Calculated properties

Within HSE06 hybrid DFT, SiO2 [#182] (-0.8% [0001] uniaxial strain) is found to have a calculated minimum direct energy gap of 7.341 eV, an energy difference ΔE with respect to the unstrained lattice of 0.773 meV atom⁻¹ and a σ_uniaxial (tensile > 0) of -1.829 GPa. As measured, unstrained SiO2 (P42/mnm) has an optical gap of 8.75 eV (single crystal, 290 K, optical absorption threshold). Ti3WCoAl5 [P4mm] was studied in N12, where its average DOS within approximately ±0.2 eV of the Fermi level equals 0.767 states/eV per atom. CsHgInCl6 [P312] was studied in r2SCAN meta-GGA (remark: doubtful), where its hole eff. mass (directional harmonic avg.) equals 4.699 m0. V3As2 [#83] (biaxial ε_∥ = -1.5%, (110) plane) was studied in DFT (PBEsol), where its volume equals 13.8 Å3/atom. In experiments on unstrained V3As2 (P4/m), the volume is 14.78 Å³/atom (diffraction). Within HSE06 hybrid DFT, ordered Cs0.5K0.5PbAs [#156] is found to have a calculated band gap of 0.70 eV. Within DFT (PBEsol), In2ZnSnSe4 [#121] is found to have a lowest optical-branch frequency at the BZ center (negative for an imaginary mode) of -32.44 cm⁻¹. Ta6Pt7 [R-3m] was studied in DFT (PBEsol), where its volume equals 16.3 Å3/atom. PdFe [#221] (cell parameters taken from CoFe) was studied in DFT (PBEsol), where its average DOS within approximately ±0.2 eV of the Fermi level equals 1.319 states/eV per atom, its Fermi-surface average of v_F equals 3.057 10⁵ m/s, its spin polarisation near the Fermi level equals -75.71 % and its largest local magnetic moment (spin contribution) equals 2.694 μB. Experimentally, unstrained PdFe (CuAuI type, P4/mmm) has an ordered moment of 2.85 μB (for Fe). Cs2CrClBr5 [#107] was studied in LAK (remark: doubtful: it includes the strain energy of another functional's geometry), where its formation energy equals -1.60 eV/atom. SrNb2Se6 [#162] was studied in DFT (PBEsol) (remark: doubtful: the gap is so narrow that the bands may be inverted), where its electron effective mass m* equals 0.57 m0. Within r2SCAN+D4, Ba2MgS2Br2 [#139] (biaxial ε_∥ = +1.2%, (001) plane) is found to have a volume of 29.5 Å3/atom. Within LAK, FrCsPtH2 [#107] (remark: doubtful: it includes the strain energy of another functional's geometry) is found to have a ΔE relative to the P4/mmm configuration of -0.265 meV atom⁻¹. Within TASK, Cl [Cmce] (at 1.5 GPa) is found to have a calculated band gap of 3.36 eV. C4H12Cl2CoN20 [#104] (external pressure of 16 GPa) was studied in HSE06 hybrid DFT, where its calculated band gap equals 3.29 eV. Within r2SCAN meta-GGA, Si2CGe [Cmm2] is found to have a calculated band gap of 0.00 eV. AsVO4 [#88] was studied in DFT (PBEsol), where its calculated minimum direct energy gap equals 1.354 eV.